ThCuAsO (P4/nmm): theory against experiment

Lattice constant c: calculated: DFT (r2SCAN) 8.465 Å | experiment: 8.44 Å
Lattice constant a: calculated: DFT (r2SCAN) 3.964 Å | experiment: 3.961 Å